First-principles data

Formula & Space group & Case & measured & Functional & Remark & Result \\
\hline
SrGa2H2 & P-3m1 & - & - & DFT (r2SCAN) & - & computed band gap E$_{g}$ 0.00 eV \\
ZrCu$_{5}$P & P4/mmm & - & - & hybrid DFT (HSE06) & - & computed band gap E$_{g}$ 0.00 eV \\
Co$_{2}$NiGe$_{2}$ & R3m & 12 GPa & - & r2SCAN-L & - & D(E) averaged from about 0.2 eV below to about 0.2 eV above E$_{F}$ 0.487 states/eV per atom \\
ordered WGe$_{0.5}$Si$_{1.5}$ & Amm2 & - & - & r2SCAN+rVV10 & - & E$_{form}$ -0.21 eV per atom \\
Mg$_{3}$Hg$_{3}$Zn$_{2}$O$_{8}$ & P4mm & - & - & MACE-MPA-0 (machine-learned potential) & without LO-TO splitting & highest-frequency Γ mode without LO–TO splitting 533 1/cm \\
Ti$_{3}$NbNi$_{2}$ & Fmm2 & - & - & DFT (PBEsol) & - & volume 14.5 Å³ per atom \\
Ti$_{2}$Al & I4/mmm & - & - & revTPSS & - & volume 16.3 Å³ per atom \\
LiRhGa$_{2}$ & Fm$\bar{3}$m & - & band gap = 0 eV (a metal, no gap) & DFT (PBEsol) & - & computed band gap E$_{g}$ 0.00 eV \\
Mg2AsN3 & Cmc21 & - & - & PBEsol+D3(BJ) & - & direction-averaged hole mass m$_{h}$ (harmonic mean) 1.266 m_0 \\
ordered Hf$_{3}$Te$_{0.5}$Se$_{1.5}$ & Amm2 & - & - & r2SCAN+rVV10 & - & D$_{calc}$ 10.72 g/cc; average nearest-neighbor distance 2.761 Å; a 5.050 Å; lattice constant b 5.047 Å; average Hf-site bond length (first coordination sphere) 3.109 Å \\
MgGeS2 & R-3m & - & - & DFT (PBEsol) & - & elastic Debye temperature θ$_{D}$ 443.7 K \\
MgYAu$_{2}$Cd$_{2}$ & P$\bar{3}$m1 & - & - & DFT (LDA) & - & volume 19.7 Å³ per atom \\
TaNb$_{2}$W$_{2}$Ti & Cmmm & - & - & DFT (PBEsol) & - & polycrystalline longitudinal elastic wave velocity v$_{l}$ 4.645 km/s; isotropic aggregate V$_{S}$ 2.082 km/s; elastic Debye temperature θ$_{D}$ 273.7 K \\
SrNiRuGe$_{2}$ & I$\bar{4}$m2 & - & - & r2SCAN+rVV10 & - & computed band gap E$_{g}$ 0.00 eV \\
MoCuZn & P4mm & - & - & MS1 & - & volume 13.5 Å³ per atom \\
Cu$_{2}$MgGeTe$_{4}$ & I$\bar{4}$2m & - & - & DFT (r2SCAN) & doubtful & electron effective mass 0.29 m_0 \\